Computed values

Formula; Symmetry; Case; Method; Result; observed
CaGa2Se4; Fddd; -; HSE06; volume per atom 26 Å^3/atom; volume = 25.00 Å³/atom (diffraction)
Rb2AgIn7; P-4m2; (112) surface; r2SCAN; work function φ 3.4 eV; -